r2SCAN gives the (11-20) face of CoPdO2 delafossite (d_slab = 7.0 Å) a density of states within about 0.2 eV of the Fermi level of 0.314 states/eV per atom. r2SCAN predicts that Cu substituting for Pb in Pb2HfTiO6 in I4mm (1 in 8) has a lattice constant a of 5.718 Å, a lattice constant c of 8.167 Å, a mean distance from the doped site to its 8 nearest neighbours of 2.438 Å and a change in volume per atom of -0.218 %. LDA+U predicts that the (001) face of ordered Hf0.5Ti0.5O2 in P21 (d_slab = 5.1 Å) has an ionization potential of 4.95 eV. PBEsol gives YLu in R-3m a lattice constant a of 3.449 Å, a lattice constant c of 16.86 Å, a density of 7.568 g/cm³, a mean distance to the nearest neighbour of 3.444 Å and a shortest distance between two atoms of 3.444 Å. PBE+D3(BJ) gives the (11-20) surface of GeSiCSn in P3m1 (3.8 Å film) (remark: doubtful: it includes the strain energy of another functional's geometry) a surface energy of 0.91 J/m². PBEsol gives the (100) surface of Ga2BAsSb2 in Imm2 (5.9 Å film) a theoretical band gap of 0.00 eV. PBE predicts that Cu4ScY3 in Im-3m has a density of 5.820 g/cm³, a mean distance to the nearest neighbour of 2.971 Å, a lattice constant a of 6.861 Å, a mean distance from Y to its 8 nearest neighbours of 2.971 Å and a mean distance from Sc to its 8 nearest neighbours of 2.971 Å. PBEsol predicts that the (100) surface of Ga2AlP2As in I-4m2 (3.9 Å film) has a mean distance to the nearest neighbour of 2.312 Å, a distance between the film's outermost nuclei of 3.221 Å and a shortest distance between two atoms of 2.283 Å. PBE gives a neutral vacancy on the O sublattice (site 2 of 8) in ordered MgGa0.5Al1.5O4 in Cm (pure-element reservoirs, 28-atom supercell) (remark: doubtful: it includes the strain energy of another functional's geometry) a defect formation energy of 4.18 eV. PBEsol gives the (110) surface of LaNO4 in I41/amd (10.0 Å film) an electron affinity of 2.99 eV. PBEsol gives I substituting for Se in Mg2SSe in P-4m2 (1 in 8) (remark: doubtful) a substitution energy of 1.83 eV. PBE predicts that the (110) surface of CoCuAl in F-43m (5.9 Å film) (remark: doubtful) has a mean distance to the nearest neighbour of 2.370 Å, a distance between the film's outermost nuclei of 4.622 Å and a shortest distance between two atoms of 2.282 Å. HSE06 predicts that the (010) face of ordered Sc0.8In0.2N in Immm (d_slab = 4.5 Å) has an ionization potential of 4.37 eV. r2SCAN predicts that the (001) face of SrSi2 in P4332 (d_slab = 8.2 Å) has a surface energy of 0.93 J/m². PBE predicts that ordered Zr0.5Ti0.5SiGe in P2 (remark: doubtful: it includes the strain energy of another functional's geometry) has an energy of formation of -0.49 eV per atom. PBEsol gives the (001) face of ordered Ge0.5Si0.5O2 in P21 (d_slab = 21.1 Å) an electron affinity of 5.24 eV. PBEsol predicts that Ga2In4AsP5 in Cm (remark: doubtful: it relaxed to a cell whose proportions differ from the given one's by over 8%) has a mean electron mass of 0.05 electron masses. LDA gives the (11-20) surface of Zn2AsBr in R3m (4.0 Å film) a surface energy of 0.29 J/m². HSE06@PBE gives an ultrathin sheet of BN in Fmm2 (layer number N = 1) a theoretical band gap of 5.65 eV. Measurements on BN (hexagonal, P63/mmc) find a band gap of 5.9 eV (monolayer, 298 K, approximate value). PET-OMAD-S (machine-learned potential) predicts that MgCd2Zn3S3Se3 in P31m has an energy of formation of -0.74 eV per atom. rev-vdW-DF2 predicts that Au4Pt in R-3m has a density of states within about 0.4 eV of the Fermi level of 0.369 states/eV per atom. WC gives the (11-20) face of VScC2 in R-3m (d_slab = 6.1 Å) a work function of 3.20 eV. PBEsol predicts that Nb has a volume of 17.5 Å³ per atom. In the lab, it shows a volume of 18.07 Å³/atom (diffraction). PBE gives the (001) face of Ru2Mg3 in P4132 (d_slab = 5.2 Å) a density of states within about 0.2 eV of the Fermi level of 0.553 states/eV per atom. PBEsol predicts that the (001) surface of K in Im-3m (13.0 Å film) has a surface energy of 0.13 J/m². Experimentally, K (bcc, Im-3m) has a mean surface energy of 0.149 J/m². HSE06@PBE predicts that the (010) surface of Ge2STe in Cm (8.0 Å film) has an ionization potential of 4.99 eV. PBEsol predicts that the (111) face of cuprite (Cu2O) (d_slab = 4.9 Å) has a theoretical smallest direct gap of 0.841 eV. Experimentally, bulk Cu2O (Pn-3m) has a band gap of 2.02 eV. HSE06@PBE predicts that an ultrathin sheet of ordered In0.5Ga0.5Se in P63mc (layer number N = 1) (remark: doubtful) has an electron affinity of 3.96 eV. PBE predicts that NiCoB2 in P21/m (remark: doubtful: it includes the strain energy of another functional's geometry) has an energy of formation of -0.34 eV per atom. PBEsol predicts that In2CuLiSe4 in I-4 has a lattice constant a of 5.831 Å and a lattice constant c of 11.72 Å. PBEsol+U gives EuTiO3 in I4/mcm (remark: doubtful: so small a gap may close between the k-points) a theoretical band gap of 0.07 eV. PBEsol predicts that the (110) surface of Ni2GeSi in Pmm2 (6.8 Å film) has a mean distance to the nearest neighbour of 2.332 Å, a distance between the film's outermost nuclei of 4.737 Å and a shortest distance between two atoms of 2.280 Å.